DFT results

Formula	Space group	System	Theory	Remark	Result	experimental value
BeMg2SeTe2	Imm2	+1.2% biaxial strain in the (010) plane	GLLB-SC	-	calculated VBM–CBM gap 3.4 eV	-
InAlS3	R3c	-1% biaxial strain in the (0001) plane	PBEsol	-	static εr 18	-
Mn3Ge	P63/mmc	+2.4% uniaxial strain along [1-100]	EV93	-	net magnetization 1.2 μ_B/atom	unstrained Mn3Ge (D0_22, I4/mmm): saturation moment per atom = 0.23 μB (298 K, composition Mn3.4Ge)
alpha-MoB2	P6/mmm	-	r2SCAN	-	mean atomic volume 9 Å^3/atom	volume = 8.36 Å³/atom (diffraction)
RbGaP	C2/m	-	r2SCAN	-	conduction-band effective mass 0.25 m0	-
calcium ferrite-type CaAl2O4	-	+3% biaxial strain in the (001) plane, other dimensions held	PBEsol	-	E_strained − E_unstrained 22.49 meV per atom; average in-plane normal stress (+ tensile, − compressive) 11.95 GPa	-
GaAlPAs	Cm	-	r2SCAN	-	calculated VBM–CBM gap 1.8 eV	-
SNF	P-421c	at 1 GPa	r2SCAN+D3(BJ)	-	threshold energy for strong absorption (10 per micrometer) 4.567 eV; 589 nm reflectivity 11.06 %; optical constant n at 589 nm 1.996; k at 589 nm 0.000; optical constant n at 193 nm 2.233; k at 193 nm 0.754	-
Be4Zn2Se5Te	P3m1	+1% biaxial strain in the (0001) plane, other dimensions held	r2SCAN	-	E_strained − E_unstrained 1.974 meV per atom; average in-plane normal stress (+ tensile, − compressive) 1.641 GPa	-
CAl4F6O	R3m	-	HSEsol	-	calculated VBM–CBM gap 3.5 eV	-
LaSc3As4Te4	Pm	-	HSE06	-	mean atomic volume 24 Å^3/atom	-
SrAg2Sn3	P6/mmm	on the lattice of SrAg2Al3	PET-OMat-S (machine-learned potential)	-	Hill shear modulus 40.22 GPa; Young's modulus E in the Hill approximation 110.6 GPa; elastic constant C11 196.6 GPa; elastic constant C12 107.8 GPa; elastic constant C13 120.1 GPa; elastic constant C33 254.4 GPa	-
W2RuCo2Si4	P3m1	-	r2SCAN	-	Hill shear modulus 94.04 GPa; Young's modulus E in the Hill approximation 246.4 GPa; elastic constant C11 354.3 GPa; elastic constant C12 167.3 GPa; elastic constant C13 131.5 GPa	-
CdZn5Se4Te2	P31m	+1.6% biaxial strain in the (0001) plane	r2SCAN	-	mean atomic volume 26 Å^3/atom	-
LaMgHfAs3	P21/m	-	r2SCAN	-	DOS near EF (about ±0.4 eV) 0.108 states/eV per atom	-
Cu2Zn3Ga3	R32	-	HSE06	-	E_f 0.0 eV per atom	-
Pt5Au	P4/mmm	-	revTPSS	doubtful: it includes the strain energy of another functional's geometry	E_f 0.0 eV per atom	-
Ag2ZnSnSe3Te	Cm	-	PBEsol	without LO-TO splitting	maximum zone-center phonon frequency (no LO-TO splitting) 216 cm^-1	-
Hf2V3Rh	R-3m	-0.5% biaxial strain in the (0001) plane	PET-OMAD-S (machine-learned potential)	-	mean atomic volume 16 Å^3/atom	-
NpB12	Fm-3m	-	LDA+SOC	-	net magnetization 0.0 μ_B/atom	-
alpha-cristobalite germania	P41212	-2.4% uniaxial strain along [110]	M11-L	-	calculated VBM–CBM gap 4.0 eV	unstrained GeO2 (rutile, P42/mnm): band gap = 4.68 eV (10 K, optical absorption)
IrAuF6	R-3	-	PBEsol	-	elastic constant C44 1.43 GPa; ν_VRH 0.440	-
La2TiN2Se2	I4/mmm	-	HSE12s	-	calculated VBM–CBM gap 1.1 eV	-
YUO4	P4/mmm	+2.4% biaxial strain in the (001) plane	r2SCAN	doubtful	DOS near EF (about ±0.2 eV) 0.198 states/eV per atom; spin polarisation near the Fermi level 100 %	-